{"compound": "GaSbSr", "space_group": "Pnma", "method": "PBEsol", "lowest zone-center optical phonon frequency (negative if imaginary) [1/cm]": 28.58}
{"compound": "CoRu2Sc3", "space_group": "P4/mmm", "system": "(101) slab, 11.9 Å film", "method": "r2SCAN", "vacuum work function [eV]": 3.48}
{"compound": "As3Ga3InSb", "space_group": "P3m1", "method": "LDA", "calculated E_LUMO − E_HOMO [eV]": 0.000}
{"compound": "O8Re2Zn", "space_group": "P-3m1", "system": "sheet, 1 layer", "method": "HSE06+D3(BJ)", "remark": "doubtful: it includes the strain energy of another functional's geometry", "formation energy per atom [eV/atom]": -1.34}
{"compound": "Cr8Ru5", "system": "(10-11) film, about 8 Å thick", "method": "PBEsol", "unit cell dimension a [Å]": 4.605, "cell length b [Å]": 17.54, "mean nearest-neighbour (NN) spacing [Å]": 2.319, "thickness d from the bottommost to the topmost atom [Å]": 6.954}
{"compound": "CoF6Pt", "space_group": "P-31c", "system": "neutral Co interstitial (Co_i), 48-atom cell", "method": "r2SCAN", "maximum host-atom displacement [Å]": 0.170}
{"compound": "C40 Si2Ta", "space_group": "P6_422", "observed": "C33 476.7 GPa (resonant ultrasound spectroscopy), C44 143.7 GPa (295 K, resonant ultrasound spectroscopy), Poisson's ratio 0.19 (295 K, resonant ultrasound), Debye temperature 465 K (calorimetric, low-temperature specific heat)", "method": "PBEsol", "elastic stiffness constant C33 [GPa]": 488.3, "elastic stiffness constant C44 [GPa]": 140.3, "ν (Hill average)": 0.197, "polycrystalline longitudinal sound velocity [km/s]": 6.578, "transverse acoustic velocity vT in polycrystalline form [km/s]": 4.040, "θD from elastic constants [K]": 546.9}
{"compound": "Pt5Se9Te", "space_group": "P1", "system": "neutral Se vacancy (site 2 of 9), 30-atom cell, from the pure elements", "method": "LDA", "remark": "doubtful: it includes the strain energy of another functional's geometry", "formation enthalpy [eV]": 2.46}